Computed values

We ran MACE-MPA-0 (machine-learned potential) on Hg₄Mg₃S₅Se₂ in R3m (remark: without LO-TO splitting) and found that its top optical phonon is 339 cm-1.

We ran HSE06 on wurtzite gallium(III) arsenide (-3% biaxial strain in the (11-20) plane) and found that its volume is 22.0 Å³/atom. As measured, unstrained GaAs (F-43m) has a volume of 22.59 Å³/atom (diffraction).